| compound | symmetry | system | functional | remark | result | expt. |
|---|---|---|---|---|---|---|
| MgZnAl4S8 | F-43m | - | PBEsol | - | calculated E_gap 2.41 eV | - |
| 2H-WSe2 | P63/mmc | biaxially strained by -1.6% in the (0001) plane | GW (G0W0 from PBE) | - | calculated smallest direct gap 2.145 eV | unstrained WSe2 (P63/mmc): smallest direct gap = 1.69 eV (0 K, reflectance of the A exciton) |
| Fe2PtNi9 | P4/mmm | uniaxial [100] strain of +2% | PET-OMat-S (machine-learned potential) | - | mean atomic volume 11.4 Å³ per atom | - |
| rhombohedral BaTiO3 | - | uniaxial [0001] strain of +1% | PBE | - | lattice constant a 5.744 Å; c 7.168 Å; calculated density 5.672 g/cm3; mean nearest-neighbor separation 2.055 Å; smallest first-neighbour distance of barium 2.808 Å; maximum distance from Ba to its first-shell neighbors 3.014 Å | unstrained BaTiO3 (P4mm): density = 5.9 g/cm³ (single crystal, given as specific gravity); unstrained BaTiO3 (rhombohedral, R3m): a = 5.656, c = 6.951 Å (hexagonal axes) |
| rock-salt HgTe | Fm-3m | - | PBEsol | - | mean atomic volume 27.1 Å³ per atom | HgTe (F-43m): volume = 33.50 Å³/atom (diffraction) |
| hexagonal La2O3 | P-3m1 | - | PBE+D3(BJ) | doubtful | electron effective mass m* 1.36 m_0 | - |
| B2 RbI | - | biaxially strained by -2% in the (001) plane | r²SCAN | without LO-TO splitting | maximum zone-center phonon frequency (no LO-TO splitting) 70 cm^-1 | RbI (Fm-3m): highest zone-centre phonon = 76 cm⁻¹ (film, far-infrared transmission) |
| Hf3ZrO8 | I-42m | uniaxial [001] strain of -2% | PBEsol | - | mean atomic volume 10.7 Å³ per atom | - |
| Nb3Sn | P63/mmc | - | PBE | - | electronic density of states near the Fermi level (within about 0.2 eV) 1.206 states/eV per atom | - |
| LiWO3 | R-3c | - | PBE | without LO-TO splitting | maximum zone-center phonon frequency (no LO-TO splitting) 811 cm^-1 | - |
| ScB2N3 | Fmm2 | - | r2SCAN+rVV10 | - | mean atomic volume 9.9 Å³ per atom | - |
| ZrSiC2 | P3m1 | P3m1 ordering, 12% unlike pairs | PBEsol | - | ΔE_f -0.07 eV atom⁻¹ | - |
| PtTa4C4Sn | P3m1 | - | PBEsol | - | ΔE_f 0.14 eV atom⁻¹ | - |
| ZrTiO4 | P-4m2 | at 4 GPa | revTPSS | - | mean atomic volume 10.4 Å³ per atom | - |
| MoNbSe4 | P-6m2 | biaxially strained by +1.6% in the (0001) plane | PBE+D3(BJ) | - | ε_zz (z normal to the (0001) plane) -0.672 % | - |
| ZrVTi2Si4 | Pmmm | - | PBE | - | calculated E_gap 0.00 eV | - |
| ZrPt3Se8 | P2/m | at 2 GPa | PBE+D3(BJ) | - | maximum distance from Pt to its first-shell neighbors 2.593 Å; relative volume change -3.841 % | - |
| Cu2ZnO4 | I41/amd | - | PBE | doubtful: it includes the strain energy of another functional's geometry | ΔE_f -0.71 eV atom⁻¹ | - |
| Ge3Si3N8 | C2 | +1.2% uniaxial strain along [001] | PBE | - | calculated E_gap 3.17 eV | - |
| Cd6ZnSTe6 | Cm | +1% biaxial strain in (100), no Poisson relaxation | PBE | - | electron effective mass m* 0.07 m_0 | - |
| Mg2BePAs | P3m1 | - | PET-OMAD-S (machine-learned potential) | - | incompressibility 66 GPa | - |
| NaLiNb2O6 | R3 | biaxially strained by +1.6% in the (11-20) plane | HSE06@PBE | - | calculated E_gap 5.01 eV | - |
| W2Mo2S7Te | P3m1 | +0.75% biaxial strain in the (0001) plane | GFN1-xTB (tight binding) | - | mean atomic volume 17.6 Å³ per atom | - |
| Cu2HgSiO4 | P-3m1 | - | PBE | doubtful | electronic density of states near the Fermi level (within about 0.2 eV) 0.395 states/eV per atom | - |